Simulation summary

Mo3Co4Sn2 (P-3m1, No. 164), shear strain of +2.25% between the [1-100] and [0001] directions
functional: PBEsol+DMFT
largest long-lived d-shell local moment in the paramagnetic state: 0.886 μ_B
maximum short-time (τ = 0) d-shell moment: 1.831 μ_B
m*/m_band: 2.083

InSe (C2/m, No. 12), biaxially strained by -0.5% in the (100) plane
functional: r2SCAN+D3(BJ)
remark: doubtful: it relaxed to a cell whose proportions differ from the given one's by over 8%
electron band mass: 0.25 m0
experiment: unstrained InSe (phase not stated): electron mass 0.143 m_e

Be4CdTe5 (I-4m2)
functional: DFT (PBEsol)
remark: without LO-TO splitting
top zone-centre optical mode: 516 cm-1

BeAg2SnTe4 (P1, No. 1)
functional: r2SCAN meta-GGA
electronic density of states near the Fermi level (within about 0.4 eV): 0.184 states/eV per atom
configurational energy (I-42m ordering taken as zero): 9.541 meV atom⁻¹

Pb2HgSnTe4 (R3m)
functional: PET-OMAD-S (machine-learned potential)
formation energy per atom: -0.27 eV/atom

CSi5 (P-3m1, No. 164)
functional: PET-OMAD-S (machine-learned potential)
mean atomic volume: 17.6 Å³/atom

C16H24Cl2N2O4 (P-1), +2% biaxial strain in the (001) plane, other dimensions held
functional: HSE06+D3
average nearest-neighbor distance ⟨dNN⟩: 1.150 Å
shortest bond length from O to its first coordination sphere: 1.242 Å
longest center-to-vertex distance in the O coordination polyhedron: 1.255 Å

LiBaPb3B3N6 (R-3m, No. 166)
functional: r2SCAN meta-GGA
electron band mass: 0.43 m0

Pb4Cd2Se5Te (P-3m1)
functional: HSE06 hybrid DFT
formation energy per atom: -0.57 eV/atom

Pt2Cu4Al9 (P-3m1, No. 164)
functional: LAK
electronic density of states near the Fermi level (within about 0.4 eV): 0.224 states/eV per atom

SrAl2S4 (I422)
functional: DFT (PBEsol)
formation energy per atom: -1.47 eV/atom

HgAl2O4 (P-42m)
functional: HSE06 hybrid DFT
calculated energy band gap: 3.06 eV

NpBr4 (I41/amd, No. 141), +2.25% (100) biaxial strain, out-of-plane dimension fixed
functional: HSE06 hybrid DFT
net spin moment: 0.60 Bohr magnetons per atom

Pd8Ag (I4/mmm), +1.2% biaxial strain in the (001) plane
functional: r2SCAN meta-GGA
mean atomic volume: 15.3 Å³/atom

CoPd5 (Cmmm, No. 65), 120° spin spiral
functional: DFT-LDA
net spin moment: 0.00 Bohr magnetons per atom

alpha-nitrogen (N), [110] axis strained uniaxially by -1.2%
functional: DD-RSH-CAM
calculated Eg^dir: 15.10 eV
experiment: N2 (Pa-3): optical gap 8.5 eV (film, 6 K, VUV absorption)

TaRhNi2 (P4/mmm, No. 123)
functional: v2-sregTM
electronic density of states near the Fermi level (within about 0.2 eV): 0.321 states/eV per atom
mean Fermi velocity ⟨vF⟩: 2.663 10⁵ m/s

L12 TiCo3 (Pm-3m, No. 221), [111] axis strained uniaxially by +2.4%
functional: CHGNet 0.3.0 (machine-learned potential)
mean atomic volume: 11.8 Å³/atom
experiment: unstrained TiCo3 (Pm-3m): volume 11.80 Å³/atom (diffraction)

Zr5N4 (R-3m, No. 166), at 5 gigapascals
functional: r2SCAN meta-GGA
mean atomic volume: 13.1 Å³/atom

Nb5MoCo4 (P4/mmm, No. 123)
functional: SOGGA
electronic density of states near the Fermi level (within about 0.2 eV): 1.180 states/eV per atom

Pd (Im-3m, No. 229)
functional: PBEsol+SOC
electronic density of states near the Fermi level (within about 0.2 eV): 1.231 states/eV per atom

PbZn2SnSe4 (Pmmm)
functional: DFT (PBEsol)
electronic density of states near the Fermi level (within about 0.2 eV): 0.219 states/eV per atom

In3Al2GaN5P (Cm)
functional: HSE06 hybrid DFT
calculated energy band gap: 0.00 eV

TaP2 (P6/mmm, No. 191)
functional: SCAN
mean atomic volume: 14.5 Å³/atom

ZnIn2S4, 2D sheet
functional: DFT-LDA
remark: doubtful: the smearing may have much effect on the result
average two-dimensional elastic modulus E2D: 89.61 N/m

Ni2GeO4 (Fd-3m, No. 227), [110] axis strained uniaxially by +1.5%
functional: MACE-MPA-0 (machine-learned potential)
mean atomic volume: 10.4 Å³/atom

ordered Hf3Sn0.5Si0.5 (Pm-3, No. 200), lattice parameters set to Hf6WSi values
functional: r2SCAN+rVV10
electronic density of states near the Fermi level (within about 0.2 eV): 1.082 states/eV per atom

V2IrNi2Si4 (P3m1, No. 156)
functional: PET-OMat-S (machine-learned potential)
compression modulus: 162 GPa

AuPbBi (Fddd, No. 70)
functional: r2SCAN meta-GGA
electronic density of states near the Fermi level (within about 0.4 eV): 0.407 states/eV per atom

LuCu3P2 (P-3m1, No. 164)
functional: HSE06 hybrid DFT
single-crystal elastic constant C33: 158.8 GPa
single-crystal elastic constant C44: 40.19 GPa
VRH Poisson's ratio: 0.344
longitudinal sound speed in the polycrystalline material: 4.572 km s⁻¹
speed of sound (shear waves, polycrystal): 2.227 km s⁻¹
Debye characteristic temperature from elastic data: 303.7 K

TaMnCoAl (F-43m, No. 216)
functional: DFT (PBEsol)
polycrystalline shear modulus in the Voigt-Reuss-Hill approximation: 131.3 GPa
isotropic Young's modulus in the Voigt–Reuss–Hill (VRH) scheme: 330.6 GPa
single-crystal elastic constant C11: 405.5 GPa
single-crystal elastic constant C12: 140.4 GPa
single-crystal elastic constant C44: 130.5 GPa
VRH Poisson's ratio: 0.259

Cd2Hg3ZnS6 (Cm, No. 8)
functional: MACE-MPA-0+D3(BJ) (machine-learned potential)
mean atomic volume: 24.6 Å³/atom